{"formula": "monoclinic MgCoTe3", "sg": "P21", "xc": "r2SCAN+rVV10", "remark": "the magnetic order is undecided", "site magnetic moment (max.) [Bohr magnetons]": 1.23, "net magnetization [T]": 0.09, "absolute spin polarisation at the Fermi level [%]": 89, "energy change from FM to the most stable non-FM ordering [meV per magnetic atom]": 0.0}
{"formula": "orthorhombic SrAu4S3", "sg": "Pnma", "xc": "r²SCAN", "magnetic moment per atom [Bohr magnetons per atom]": 0.0}
{"formula": "triclinic AlBSF4", "sg": "P-1", "xc": "r2SCAN+rVV10", "formation energy from the elements [eV atom⁻¹]": -2.9}
{"formula": "orthorhombic Hg2CdTe2S", "sg": "Cmc21", "xc": "r2SCAN+rVV10", "mass density [g/cm³]": 7.10, "E_compound − E_competing phases [meV per atom]": 56, "atomisation energy per atom [eV atom⁻¹]": 2.13}
{"formula": "rhombohedral NaScTe2", "sg": "R-3m", "xc": "HSE", "calculated band-gap energy [eV]": 1.5, "observed": "band gap = 1.2 eV (powder, optical absorption)"}
{"formula": "trigonal CaMn2F6", "sg": "P-3m1", "case": "start: HSE06", "xc": "spin-polarised G0W0@HSE06 (with r2SCAN+U's spin-orbit coupling added)", "G0W0(HSE06) quasiparticle gap including SOC [eV]": 8.22, "CBM spin splitting (G0W0+SOC, HSE06 starting point) [eV]": 0.00, "E(lowest empty d) − E_CBM (G₀W₀/HSE06 + SOC) [eV]": 2.38}
{"formula": "orthorhombic GeNb4Te8", "sg": "Imm2", "case": "(103) facet", "xc": "r²SCAN", "surface energy [J m⁻²]": 0.4}
{"formula": "antifluorite Mg2Ge", "sg": "Fm-3m", "xc": "AFQMC on the volume (with the RPA's size correction and r2SCAN's curve)", "AFQMC bulk modulus [GPa]": 58, "volume from auxiliary-field quantum Monte Carlo [Å3/atom]": 21.45, "observed": "bulk modulus = 54.6 GPa (single crystal, from measured single-crystal elastic constants)"}
{"formula": "monoclinic Mn2MoO6", "sg": "P2/c", "xc": "r2SCAN+U", "magnetic moment per atom [Bohr magnetons per atom]": 0.9}
{"formula": "triclinic MgNb2Si", "sg": "P-1", "xc": "r²SCAN", "volume [Å3/atom]": 18}
{"formula": "rhombohedral Ni9Ge", "sg": "R-3m", "xc": "r²SCAN", "formation energy from the elements [eV atom⁻¹]": -0.1}
{"formula": "hexagonal Ba4Mo2TcO12", "sg": "P63mc", "xc": "r2SCAN+U", "magnetic moment per atom [Bohr magnetons per atom]": 0.0}
{"formula": "trigonal AgInS2", "sg": "P3m1", "xc": "r²SCAN", "volume [Å3/atom]": 22, "observed": "AgInS2 (R-3m): volume = 19.76 Å³/atom (diffraction)"}
{"formula": "GaZr3N5", "sg": "C2/m", "xc": "r²SCAN", "volume [Å3/atom]": 13}
{"formula": "RuIr2O6", "sg": "P42/mnm", "xc": "r²SCAN", "magnetic moment per atom [Bohr magnetons per atom]": 0.0}
{"formula": "β-AuSe", "sg": "C2/m", "xc": "optB86b-vdW", "mass density [g/cm³]": 9.91, "E_compound − E_competing phases [meV per atom]": 20, "electronic DOS g(E_F) [per eV per atom]": 0.17}
{"formula": "RbSr2AsI2", "sg": "P63/mmc", "xc": "r²SCAN", "magnetic moment per atom [Bohr magnetons per atom]": 0.0}
{"formula": "Mg2Zn2SiN4", "sg": "Pbca", "xc": "r²SCAN", "mass density [g/cm³]": 4.23, "E_compound − E_competing phases [meV per atom]": 62, "atomisation energy per atom [eV atom⁻¹]": 4.10}
{"formula": "Rb4Al4Si19", "sg": "R3c", "xc": "an optimally tuned hybrid with spin-orbit coupling", "calculated band-gap energy [eV]": 1.1}
{"formula": "B2 CaPd", "xc": "r²SCAN", "formation energy from the elements [eV atom⁻¹]": -0.7}
{"formula": "triclinic Cu2NiO3", "sg": "P-1", "xc": "r2SCAN+U+rVV10", "site magnetic moment (max.) [Bohr magnetons]": 1.66, "net magnetization [T]": 0.00, "energy change from FM to the most stable non-FM ordering [meV per magnetic atom]": -75}
{"formula": "cubic MoCu3", "sg": "Fm-3m", "xc": "r²SCAN", "formation energy from the elements [eV atom⁻¹]": 0.4}
{"formula": "Ag3AlGe2", "sg": "Imma", "xc": "r²SCAN", "formation energy from the elements [eV atom⁻¹]": 0.0}
{"formula": "perovskite CaPbO3", "xc": "HSE", "calculated direct gap E_g^dir [eV]": 1.71, "calculated band gap with SOC [eV]": 1.69}